DFT results

Task: estimate the GGA-PBEsol result for CaC2-I [I4/mmm] (at 15 GPa).
Answer: calculated E_g^dir 1.597 eV

Task: estimate the GW (G₀W₀@PBE) result for rock salt rubidium hydride.
Answer: calculated E_g^dir 5.082 eV
Experiment gives it a band gap of 4.91 eV (powder, optical transmission).